DFT results

EAM (force field) predicts that ordered W0.75Mo0.25 (space group P4/mmm) has an atomic volume of 16 Å^3/atom.

PBEsol predicts that NbMo3 (space group Cmmm) has an atomic volume of 16 Å^3/atom.

PBE predicts that epsilon-zirconium dihydride (space group I4/mmm) has an atomic volume of 9 Å^3/atom. Experimentally, it has a volume of 9.13 Å³/atom (diffraction).

PBEsol gives layered LiRhO2 an elastic constant C33 of 163.9 GPa, an elastic constant C44 of 35.37 GPa, a Poisson's ratio (Voigt–Reuss–Hill average) of 0.328, a longitudinal sound velocity vl (polycrystalline) of 5.630 km s⁻¹, a transverse sound velocity vt of the polycrystalline aggregate of 2.849 km s⁻¹ and a ΘD (elastic) of 452.0 K.

PET-MAD-S 1.6 (machine-learned potential) gives Ru2CuAl (space group Fm-3m) a B0 of 209 GPa.

PET-OMAD-S (machine-learned potential) gives PbSnS2 (space group R-3m) a B0 of 54 GPa.

PBEsol predicts that LiMgPdSb (space group F-43m) has a minimum optical phonon frequency ω_min at the Γ point (imaginary modes negative) of 100.1 1/cm.

PET-OMat-S (machine-learned potential) predicts that WMoIrCu (space group Pmm2) has an atomic volume of 15 Å^3/atom.

PBEsol predicts that fluorite-type SrCl2 (space group Fm-3m) (-0.5% biaxial strain in the (110) plane) has a minimum optical phonon frequency ω_min at the Γ point (imaginary modes negative) of 140.9 1/cm, an orientation-averaged phonon thermal conductivity at 300 K of 2.911 W m⁻¹ K⁻¹ and an average lattice thermal conductivity of the isotopically pure crystal at 300 K of 2.934 W m⁻¹ K⁻¹. Measurements on unstrained SrCl2 (Fm-3m) find a thermal conductivity of 2.3 W/(m K) (300 K).

LDA (VWN) gives wurtzite BeS (space group P63mc) a me* of 0.41 m_e.

HSE06 gives Al4P3N (space group P-43m) a calculated electronic band gap of 1.3 eV.

PBE gives In2GaP3 (space group I-4m2) a formation energy per atom of -0.3 eV/atom.

PBEsol predicts that TiNiGe (space group F-43m) (at the lattice parameters of TiNiSn) has a calculated electronic band gap of 0.5 eV.

PBEsol gives BPSe4 (space group I-4) a hole effective mass (harmonic mean over directions) of 0.371 m_e, an arithmetic mean of the Voigt and Reuss shear moduli of 20.35 GPa, an E_VRH of 49.89 GPa, an elastic constant C11 of 58.88 GPa and an elastic constant C12 of -0.34 GPa.

PBEsol gives L21 YPd2Sn a lattice constant a of 6.694 Å, a crystal density of 9.312 g/cm³ and an average distance from each atom to its closest neighbor of 2.898 Å. As measured, it has a = 6.719 Å (powder X-ray diffraction).

PET-OMat-S (machine-learned potential) gives Li3Cu (space group Pm-3m) (remark: without LO-TO splitting) a highest optical phonon frequency at Γ of 418 1/cm.

PET-MAD-S 1.6 (machine-learned potential) gives α-quartz silica (under uniaxial strain of +3.6% in the [0001] direction) an orientation-averaged phonon thermal conductivity at 300 K of 5.497 W m⁻¹ K⁻¹, a lattice thermal conductivity perpendicular to the c axis at 300 K of 4.273 W m⁻¹ K⁻¹, a c-axis lattice thermal conductivity at 300 K of 7.945 W m⁻¹ K⁻¹ and an average lattice thermal conductivity of the isotopically pure crystal at 300 K of 5.509 W m⁻¹ K⁻¹. When unstrained SiO2 (P3121) is measured, the thermal conductivity is 10.8 W/(m K) (along c, 295 K, beam-offset square-pulsed source thermoreflectance). When unstrained SiO2 (low-quartz, P3121) is measured, the thermal conductivity is 7.6 W/(m K) (298 K, average over crystal directions). When unstrained SiO2 (α-quartz, P3121) is measured, the thermal conductivity is 6.2 W/(m K) (single crystal, in the basal plane, 293 K).

PBE gives antifluorite Rb2Te (space group Fm-3m) a Poisson's ratio (Voigt–Reuss–Hill average) of 0.292, a longitudinal sound velocity vl (polycrystalline) of 2.452 km s⁻¹, a transverse sound velocity vt of the polycrystalline aggregate of 1.329 km s⁻¹ and a ΘD (elastic) of 117.5 K.

LDA gives CdHgTe2 (space group P-4m2) a mixing energy relative to CdTe and HgTe in the F-43m structure of 4.314 meV/atom.

r2SCAN gives ZnLa (space group Pm-3m) (at the lattice parameters of MgLa) a ΘD (elastic) of 191.0 K.

PBEsol gives TaSiN2 (space group P3m1) (remark: without LO-TO splitting) a highest optical phonon frequency at Γ of 940 1/cm.

r2SCAN predicts that B1 strontium telluride has an atomic volume of 38 Å^3/atom.

AM05 gives half-Heusler HfPtGe (space group F-43m) (under uniaxial strain of +1.6% in the [001] direction) a hole effective mass (harmonic mean over directions) of 0.317 m_e.

PBEsol predicts that NaCl-type strontium selenide (under uniaxial strain of +0.75% in the [001] direction) (remark: doubtful) has a me* of 0.37 m_e.